Calculated properties

r2SCAN run on BeIn2SnAs2P2 (space group #5), 3 GPa finished: V/N = 23.0 Å3/atom
PBEsol run on Li3HF2 (space group #15) finished: V/N = 8.0 Å3/atom
PBEsol+D3 run on CdZn2Te3 (space group #9) finished: V/N = 29.7 Å3/atom
OFR2 run on Ta3W (space group #123) finished: V/N = 17.2 Å3/atom
PET-OMat-S (machine-learned potential) run on SbGa4As5 (space group #160) finished: V/N = 25.9 Å3/atom
PET-OMAD-S+D3(BJ) (machine-learned potential) run on As4S3O (space group #1), (001)-plane biaxial strain: +1.5% finished: V/N = 19.6 Å3/atom
PBEsol run on strontium aluminosilicate (space group #147) finished: V/N = 13.7 Å3/atom
AM05 run on Al (space group R-3m) finished: V/N = 16.1 Å3/atom [experiment: Al (Fm-3m): volume = 16.41 Å³/atom (diffraction)]
GAM run on Ag3BiSe4 (space group #12) finished: V/N = 26.8 Å3/atom
r2SCAN run on Ca3In2Al (space group #65) finished: V/N = 27.4 Å3/atom
PET-OMat-S (machine-learned potential) run on LiCaN (space group #131) finished: V/N = 15.5 Å3/atom
HSE06 run on Ga4NP3 (space group R3m) finished: V/N = 18.1 Å3/atom
MACE-MPA-0 (machine-learned potential) run on CdZn4STe4 (space group #44) finished: V/N = 29.0 Å3/atom
SOGGA run on CaMn2Bi2 (space group #139), 0.5 GPa finished: V/N = 23.9 Å3/atom
PBEsol run on BaCaH2O2At2 (space group #8) finished: V/N = 24.6 Å3/atom
optB88-vdW run on AuPd2Zn (space group #123) finished: V/N = 15.7 Å3/atom